Simulation summary

* MnGa$_{12}$ intermetallic (space group Im$\bar{3}$, No. 204): HSE06 total magnetic moment per atom 0.23 μB/atom
* SmCu2Sn2 (space group P4/nmm, tetragonal), (1 0 0)-oriented surface, 6.6 Å slab: PBEsol total magnetic moment per atom 1.16 μB/atom
* UPTe (space group I4/mmm, No. 139): HSE06 total magnetic moment per atom 0.67 μB/atom [measured: saturation moment per atom 0.4567 μB (5 K, spontaneous moment from easy-axis magnetisation)]
* IrCo$_2$Al intermetallic (space group P4/mmm, No. 123), (110) surface, d$_{slab}$ = 9.2 Å: LDA total magnetic moment per atom 0.38 μB/atom
* BaIrPdO6 (space group P312), (11-20) surface, 5.2 Å film: PBEsol total magnetic moment per atom 0.01 μB/atom
* CrP$_4$ (chromium tetraphosphide), (001)-oriented slab, slab thickness of about 11 Å: PBEsol total magnetic moment per atom 0.11 μB/atom
* NiMn intermetallic (space group P2/m, No. 10): HSEsol total magnetic moment per atom 2.24 μB/atom
* Hf2TiIrO8 (space group Cmm2): HSE06 total magnetic moment per atom 0.08 μB/atom
* Co$_3$Ag$_2$Cu$_2$ intermetallic (space group I4mm, No. 107): BLYP total magnetic moment per atom 0.66 μB/atom
* EuNiSi2 (space group Cmcm), (001) surface, 6.0 Å film: PBEsol (remark: not the ground state) total magnetic moment per atom 1.72 μB/atom
* barium molybdenum fluoride BaMoF$_6$ (space group R$\bar{3}$m, No. 166): BEEF-vdW total magnetic moment per atom 0.25 μB/atom
* Fe$_2$Pt$_3$ intermetallic (space group Fdd2, No. 43), (010) surface, d$_{slab}$ = 12.9 Å: BLYP (remark: doubtful: the cells may differ in a second way, such as a distortion that only some of them made, so their differences needn't come from the stated change) total magnetic moment per atom 1.44 μB/atom
* vanadium platinum sulfide VPtS$_4$ (space group C2/m, No. 12), freestanding sheet, 1-layer: r2SCAN+rVV10 total magnetic moment per atom 0.17 μB/atom
* CsOsF$_6$ (cesium hexafluoroosmate(V)) (space group R$\bar{3}$m, No. 166): r2SCAN total magnetic moment per atom 0.38 μB/atom
* beta-nickel diphosphate, (110) surface, d$_{slab}$ = 5.0 Å: r2SCAN (remark: not the ground state) total magnetic moment per atom 0.36 μB/atom
* Ta3VN4 (space group P-6m2), (11-20) surface, 5.8 Å film: PBEsol total magnetic moment per atom 0.12 μB/atom